DFT results

CsLiCu2Br4 in I222, uniaxially strained by +1% along [100], zero transverse strain | DFT (r2SCAN) (remark: without LO-TO splitting) | maximum zone-center phonon frequency (no LO-TO splitting): 304 cm⁻¹
LiCdPO4 in I-4 | DFT (r2SCAN) (remark: without LO-TO splitting) | maximum zone-center phonon frequency (no LO-TO splitting): 1019 cm⁻¹
CsAuMgTe2 in Cmme | hybrid DFT (HSE06) (remark: without LO-TO splitting) | maximum zone-center phonon frequency (no LO-TO splitting): 281 cm⁻¹
NiAu in P4/nmm | EAM (force field) (remark: doubtful: it relaxed to a cell whose proportions differ from the given one's by over 8%; without LO-TO splitting) | maximum zone-center phonon frequency (no LO-TO splitting): 223 cm⁻¹
InGaAl2P4 in P-4m2 | DFT (PBEsol) (remark: without LO-TO splitting) | maximum zone-center phonon frequency (no LO-TO splitting): 451 cm⁻¹
BaNiBiO6 in P312, lattice fixed to that of BaPtBiO6 | DFT (PBEsol) (remark: without LO-TO splitting) | maximum zone-center phonon frequency (no LO-TO splitting): 561 cm⁻¹
K2Li2SnTe4 in C222 | DFT (r2SCAN) (remark: without LO-TO splitting) | maximum zone-center phonon frequency (no LO-TO splitting): 325 cm⁻¹
Te in P3121, -1% uniaxial strain along [0001] | DFT (r2SCAN) (remark: without LO-TO splitting) | maximum zone-center phonon frequency (no LO-TO splitting): 145 cm⁻¹; vs measured: unstrained Te (trigonal, P3121): highest zone-centre phonon = 140 cm⁻¹ (300 K, Raman scattering)
TaPt in P4/mmm | MACE-MPA-0 (machine-learned potential) (remark: without LO-TO splitting) | maximum zone-center phonon frequency (no LO-TO splitting): 158 cm⁻¹
Au2AgSn2 in P-3m1 | DFT (PBEsol) (remark: without LO-TO splitting) | maximum zone-center phonon frequency (no LO-TO splitting): 151 cm⁻¹
ZnBi2ZrO6 in R3 | r2SCAN+D3(BJ)-ATM (remark: without LO-TO splitting) | maximum zone-center phonon frequency (no LO-TO splitting): 679 cm⁻¹
K2CdSnS4 in I-42m, (110) plane strained biaxially by +1% | DFT (r2SCAN) (remark: without LO-TO splitting) | maximum zone-center phonon frequency (no LO-TO splitting): 352 cm⁻¹
CdSiP2 chalcopyrite | DFT (r2SCAN) (remark: without LO-TO splitting) | maximum zone-center phonon frequency (no LO-TO splitting): 477 cm⁻¹
t-HfO2 | DFT (PBEsol) (remark: without LO-TO splitting) | maximum zone-center phonon frequency (no LO-TO splitting): 665 cm⁻¹; vs measured: HfO2 (P21/c): highest zone-centre phonon = 773 cm⁻¹ (Raman scattering)
SiC in P3m1 | PET-OMAD-S (machine-learned potential) (remark: without LO-TO splitting) | maximum zone-center phonon frequency (no LO-TO splitting): 911 cm⁻¹; vs measured: SiC (3-layer polytype, F-43m): highest zone-centre phonon = 795 cm⁻¹ (Raman)
TiRhCu in C2/c | MACE-MPA-0 (machine-learned potential) (remark: without LO-TO splitting) | maximum zone-center phonon frequency (no LO-TO splitting): 260 cm⁻¹
Mg2PN3 in Cmc21, +0.5% uniaxial strain along [001] | DFT (r2SCAN) (remark: without LO-TO splitting) | maximum zone-center phonon frequency (no LO-TO splitting): 1003 cm⁻¹
AgBiSnS4 in Imma | PET-OMAD-S (machine-learned potential) (remark: without LO-TO splitting) | maximum zone-center phonon frequency (no LO-TO splitting): 307 cm⁻¹
RuCu3Ni2 in P3m1 | DFT (PBEsol) (remark: without LO-TO splitting) | maximum zone-center phonon frequency (no LO-TO splitting): 280 cm⁻¹
LaYPtPd in F-43m | DFT (PBEsol) (remark: without LO-TO splitting) | maximum zone-center phonon frequency (no LO-TO splitting): 142 cm⁻¹
CaMgLaGa in F-43m | PET-OMat-S (machine-learned potential) (remark: without LO-TO splitting) | maximum zone-center phonon frequency (no LO-TO splitting): 200 cm⁻¹
MgZn3S2Se2 in R-3m | DFT (PBEsol) (remark: without LO-TO splitting) | maximum zone-center phonon frequency (no LO-TO splitting): 314 cm⁻¹
ordered Mg0.5Hg0.5Te in P3m1 | WC (remark: without LO-TO splitting) | maximum zone-center phonon frequency (no LO-TO splitting): 271 cm⁻¹
SrSnTe2 in R-3m | DFT (PBEsol) (remark: without LO-TO splitting) | maximum zone-center phonon frequency (no LO-TO splitting): 134 cm⁻¹
Pb4SSe2Te in Cmmm | SevenNet-0 (machine-learned potential) (remark: without LO-TO splitting) | maximum zone-center phonon frequency (no LO-TO splitting): 149 cm⁻¹
Sr2InTaO6 in Fm-3m | hybrid DFT (HSE06) (remark: without LO-TO splitting) | maximum zone-center phonon frequency (no LO-TO splitting): 887 cm⁻¹
Sc4Cu3 in R-3m | DFT (PBEsol) (remark: without LO-TO splitting) | maximum zone-center phonon frequency (no LO-TO splitting): 240 cm⁻¹
ordered Si0.5Sn0.5 in P-6m2, (0001) plane strained biaxially by +2% | DFT (r2SCAN) (remark: without LO-TO splitting) | maximum zone-center phonon frequency (no LO-TO splitting): 434 cm⁻¹
Zr2GeSiO8 in I-4 | DFT (r2SCAN) (remark: without LO-TO splitting) | maximum zone-center phonon frequency (no LO-TO splitting): 858 cm⁻¹
TaAgZn2 in P4mm | PET-OMat-S (machine-learned potential) (remark: without LO-TO splitting) | maximum zone-center phonon frequency (no LO-TO splitting): 190 cm⁻¹
Te2As2S in R-3m | DFT-LDA (remark: without LO-TO splitting) | maximum zone-center phonon frequency (no LO-TO splitting): 236 cm⁻¹
Ag3SbO4 in P-43n, -1% uniaxial strain along [110] | PET-OMat-S (machine-learned potential) (remark: without LO-TO splitting) | maximum zone-center phonon frequency (no LO-TO splitting): 644 cm⁻¹